formula & space group & system & theory & remark & result & experiment \\
\hline
Rb$_2$AuF & #63 & - & r2SCAN meta-GGA & - & calculated lowest direct bandgap 0.470 eV & - \\
Rh$_4$Ni & #87 & - & MACE-MPA-0 (machine-learned potential) & without LO-TO splitting & highest optical phonon frequency at Γ 195 1/cm & - \\
MgZnSe$_2$ & #122 & - & DFT (PBEsol) & - & lowest zone-center optical phonon frequency (negative if imaginary) 69.70 1/cm; mean electronic dielectric constant ε$_∞$ 5.897; directionally averaged lattice thermal conductivity κ$_L$ at 300 K 10.98 W/mK; basal-plane (⊥ c) lattice thermal conductivity at T = 300 K 10.82 W/mK; lattice thermal conductivity κ$_L$ along c at 300 K 11.31 W/mK; average lattice thermal conductivity of the isotopically pure crystal at 300 K 11.37 W/mK & - \\
brownmillerite Sr$_2$In$_2$O$_5$ & #46 & - & SG4 & - & average volume per atom 16 A^3/atom & volume 15.46 Å³/atom (diffraction) \\
Ti$_5$Ta & #189 & - & HISS & doubtful: the cell is unstable against strain in DFT & elastic stiffness coefficient c$_{44}$ 57.28 GPa; Poisson's ratio (Voigt–Reuss–Hill average) 0.346; isotropic aggregate V$_P$ 5.658 km/s; transverse sound velocity v$_t$ of the polycrystalline aggregate 2.748 km/s; Debye temperature Θ$_D$ from the average sound velocity 355.2 K & - \\
Al$_2$BiSbO$_8$ & #65 & - & r2SCAN meta-GGA & - & calculated lowest direct bandgap 1.106 eV & - \\
Mg$_3$Sc$_2$Os & #123 & - & DFT (PBEsol) & - & calculated band-gap energy 0.0 eV & - \\
HfRuBr$_6$ & #162 & - & rVV10 & - & B$_0$ 18 GPa & - \\
BaAu$_2$SnSe$_4$ & #23 & - & PET-OMat-S (machine-learned potential) & - & lowest zone-center optical phonon frequency (negative if imaginary) 22.40 1/cm & - \\
MnRh$_2$In & #166 & - & rMS-RPBEl & - & electronic density of states near the Fermi level (within about 0.4 eV) 0.483 states/eV per atom; maximum local spin moment 3.981 Bohr magnetons & - \\
Si2CGe & P-4m2 & -1% uniaxial strain along [100] & optB88-vdW & - & electronic density of states near the Fermi level (within about 0.2 eV) 0.052 states/eV per atom & - \\
Rb$_2$Na$_2$SeTe & #99 & - & r2SCAN meta-GGA & - & mean electronic dielectric constant ε$_∞$ 3.710; n$_{avg}$ (long-wavelength limit, mean over directions) 1.926; birefringence (n$_e$ − n$_o$) -0.012 & - \\